| crystal | space group | system | theory | remark | result | experiment |
|---|---|---|---|---|---|---|
| SnPb$_2$SrTe$_3$S | #6 | +1% strain applied along the [100] axis | GGA-PBEsol | - | average volume per atom 32.2 A^3/atom | - |
| β-gallium(II) selenide | #194 | -2% strain applied along the [11$\bar{2}$0] axis | rev-vdW-DF2 | - | average volume per atom 24.7 A^3/atom | unstrained GaSe (P63/mmc): volume = 24.13 Å³/atom (diffraction) |
| Ga$_2$SbPAs$_2$ | #44 | - | r²SCAN | - | formation energy from the elements -0.07 eV atom⁻¹ | - |
| ruthenium(VIII) oxide | #15 | -3% (100) biaxial strain | r2SCAN+D3(BJ) | - | computed E$_g$ (direct) 2.584 eV | - |
| CsCoS2 | Immm | - | r²SCAN | - | computed bandgap energy 0.00 eV | - |
| Zr4In2AlGa | Cmmm | -2% biaxial strain in the (001) plane | PET-OMat-S (machine-learned potential) | - | average volume per atom 20.3 A^3/atom | - |
| 1T-TaTe2 | P-3m1 | - | GGA-PBEsol | - | electronic DOS in a window of about ±0.2 eV centered on the Fermi energy 0.612 states/eV per atom; mean Fermi speed 4.995 10⁵ m/s | - |
| GaAl$_3$P$_3$Bi | #160 | - | TPSS | doubtful: the gap is so narrow that the bands may be inverted | m$_h$* (harmonic average over directions) 0.242 m_e | - |